When hexagonal InGaO3 (P6_3/mmc, no. 194) is calculated with r²SCAN, the volume is 11.5 Å³/atom. In the lab, it shows a volume of 11.42 Å³/atom (diffraction).
We ran r²SCAN on Ti3IrO(130) surface (Cmcm, no. 63) and found that its surface energy is 1.90 J/m2.
When In8SbP7 (F-43m, no. 216) is calculated with r2SCAN+rVV10, the shear modulus is 32 GPa and the Young's modulus is 82 GPa.
When In3VO6 (Ia-3, no. 206) is calculated with r2SCAN+U, the volume is 12.4 Å³/atom.